Ga4AsSb3 in Amm2 by DFT (PBE) => cell volume per atom 28.4 Å³ per atom
ZnCd in #221, at 1 GPa by DFT (PBE) => cell volume per atom 19.2 Å³ per atom
HfTi$_2$V$_2$N$_5$ in #166 by GFN1-xTB (tight binding) (remark: doubtful: it relaxed to a cell whose proportions differ from the given one's by over 8%; without LO-TO splitting) => maximum zone-center phonon frequency (no LO-TO splitting) 495 cm-1
WC-type TaC by PET-OMat-S (machine-learned potential) => cell volume per atom 11.6 Å³ per atom [lab value: TaC (Fm-3m): volume = 11.04 Å³/atom (diffraction)]
GaAlP$_2$ in #160, +2.4% shear strain between [0001] and [1-100] by GLLB-SC => electron effective mass m* 0.29 m0
cubic BaZrO$_3$ in #221 by PBE0@PBE => calculated E$_g$ (direct) 5.973 eV [lab value: smallest direct gap = 5.3 eV (cubic perovskite, Γ-Γ)]
WMo$_3$S$_8$ in #187 by GFN1-xTB (tight binding) (remark: doubtful: it relaxed to a cell whose proportions differ from the given one's by over 8%) => electron effective mass m* 0.90 m0
Cd$_4$S$_3$Se in #156 by DFT (PBEsol) => cell volume per atom 25.6 Å³ per atom
Mo$_5$Se$_6$Te$_4$ in #156 by SevenNet-0 (machine-learned potential) (remark: doubtful: it includes the strain energy of another functional's geometry) => heat of formation -0.53 eV atom⁻¹
W$_3$MoS$_8$, sheet by GFN1-xTB (tight binding) => calculated E$_g$ (direct) 1.948 eV
NbMo$_2$ in #69 by PET-MAD-S 1.6 (machine-learned potential) => cell volume per atom 16.4 Å³ per atom
MgSn2ZnO4 in I4mm by PBE+D3 => calculated E$_g$ (direct) 1.549 eV
AuCuO4 in Amm2 by DFT-LDA => calculated band gap 0.00 eV
HfTiS$_2$Se$_2$, sheet, +3% biaxial strain in its plane by DFT (PBE) => strain energy 16.05 meV atom⁻¹, average in-plane stress σ$_{2D}$ (+ tensile, − compressive) 2.289 N/m
BaAl$_2$HfO$_6$ in #123 by DFT (PBE) => orientationally averaged effective hole mass (harmonic average) 2.051 m0, Hill shear modulus 117.9 GPa, isotropic Young's modulus in the Voigt–Reuss–Hill (VRH) scheme 291.9 GPa, second-order elastic constant C$_{11}$ 306.3 GPa, second-order elastic constant C$_{12}$ 161.6 GPa
ZrSiO$_4$ in #119 by DFT (PBEsol) => ρ$_{calc}$ 4.447 g/cm3, mean nearest-neighbor separation 1.832 Å, a-axis length 3.718 Å, unit-cell edge length c 9.904 Å, average of the 6 shortest interatomic distances from the Si site 1.835 Å [lab value: ZrSiO4 (zircon, I41/amd): density = 4.7 g/cm³ (298 K)]
CdTiCl$_6$, sheet, +2.4% biaxial strain in its plane by RPBE => strain energy 3.340 meV atom⁻¹, average in-plane stress σ$_{2D}$ (+ tensile, − compressive) 0.609 N/m
GaBNAs in P-6m2 by PBE+D3(BJ) => cell volume per atom 17.1 Å³ per atom
SnGeTi2O8 in Pmmm, +1.6% uniaxial strain along [001], other dimensions held by DFT (PBEsol) => orientationally averaged effective hole mass (harmonic average) 1.690 m0, strain energy 3.606 meV atom⁻¹, axial stress under uniaxial loading (tensile positive) 6.613 GPa
PbMg$_3$S$_4$ in #160 by MACE-MPA-0 (machine-learned potential) => cell volume per atom 26.0 Å³ per atom
Sc5InN6 in Cmmm, +1.5% biaxial strain in the (100) plane, other dimensions held by DFT (PBE) => mean nearest-neighbor separation 2.256 Å, min. In–1NN distance 2.276 Å, distance from In to its farthest first-shell neighbor 2.397 Å
MgPbSSe in #156 by MACE-MPA-0 (machine-learned potential) => heat of formation -0.83 eV atom⁻¹
W$_2$TiGeSi$_5$ in #107, +1% biaxial strain in the (001) plane by PET-MAD-S 1.6 (machine-learned potential) => strain energy 3.283 meV atom⁻¹, average in-plane stress (tensile positive) 3.694 GPa
Ga$_3$InAlN$_5$ in #8 by WC => calculated E$_g$ (direct) 1.352 eV